Calculated properties

Formula	Symmetry	Case	Functional	Remark	V/N [Å3/atom]	experiment
LaScNi₂	Amm2, No. 38	-	HSE06 hybrid DFT	-	19.5	-
Zr₂RuZn	P4/mmm, No. 123	-	PET-MAD-S 1.6 (machine-learned potential)	-	17.9	-
Cs₂K₂OI₂	I4/mmm, No. 139	-	DFT (PBEsol)	-	38.6	-
Heusler HfCo₂Ga	-	-3% uniaxial strain along [111]	AM05	-	12.9	-
Rh₇In	Fm3̄m, No. 225	-	DFT-LDA	-	13.8	-
Ga4PN3	R3m	-	r2SCAN meta-GGA	-	13.3	-
BaZn₂GeAl	I4mm, No. 107	-	SevenNet-0 (machine-learned potential)	doubtful: it relaxed to a cell whose proportions differ from the given one's by over 8%	22.7	-
InGaAlSb₂As	Cc, No. 9	-	r2SCAN+D3(BJ)-ATM	-	28.3	-
AgHg₂InTe₄	I4̄2m, No. 121	-	PET-MAD-S 1.6 (machine-learned potential)	-	34.8	-
In₄GaPAs₄	R3m, No. 160	+4.5% biaxial strain in the (0001) plane	HISS	-	28.0	-
D022 VAl₃	-	-	TM	-	14.3	-
SrCoO₆I	P312, No. 149	-	HSE06 hybrid DFT	-	13.1	-
Ta3Nb4	I4/mmm	+1.5% biaxial strain in the (110) plane	r2SCAN+D3(BJ)	-	17.9	-
Y₂N	R3̄m, No. 166	-	r2SCAN meta-GGA	-	21.1	-
Bi₂Se₂BrCl	Pm, No. 6	-	rVV10	-	31.4	-
Hf₂GeSb₃	P4̄m2, No. 115	-	r2SCAN+SOC	-	22.3	-
Sc₃AsS₂Se₄	Cm, No. 8	+1.5% uniaxial strain along [010]	HSE06+D3(BJ)	-	21.7	-
LuNi₄Sn	Cmmm, No. 65	-	r2SCAN meta-GGA	-	14.6	LuNi4Sn (F-43m): volume = 14.18 Å³/atom (diffraction)
AlB3N4	Cm	-0.8% uniaxial strain along [100]	r2SCAN+rVV10	-	8.4	-
Sc₂AlN₃	I4/mmm, No. 139	at 1.5 GPa	HSE06 hybrid DFT	-	10.4	-
AuIrO₂	P6₃/mmc, No. 194	-	DFT-LDA	-	12.6	-
K₂PtSeS	C2/c, No. 15	-	r2SCAN meta-GGA	-	25.7	-
SnGe₂C₂	Imm2, No. 44	-	DFT (PBEsol)	-	15.9	-
Ta₄ZnPd₅	Cmmm, No. 65	-	PET-OMat-S (machine-learned potential)	-	16.1	-
Ba₂FeTaO₆	Fm3̄m, No. 225	-	r2SCAN meta-GGA	not the ground state	13.4	-
Ga₂AlAsSe₂S	Cm, No. 8	-	MS2	-	24.2	-
ScSb3Se4Te2	Pm	-	vdW-DF3-opt1	-	27.8	-
SrNi₂Si₂N	I4/mmm, No. 139	-	DFT-LDA	-	14.0	-
KRbAuBr₃Cl	Pm, No. 6	-	optB88-vdW	-	33.7	-
Sn₇Sb	I4̄2m, No. 121	-	r2SCAN meta-GGA	-	27.8	-
SrAl2Te4	I422	-	SevenNet-0 (machine-learned potential)	-	34.1	-
Nb₃Ru	Fm3̄m, No. 225	-	OFR2	-	16.4	-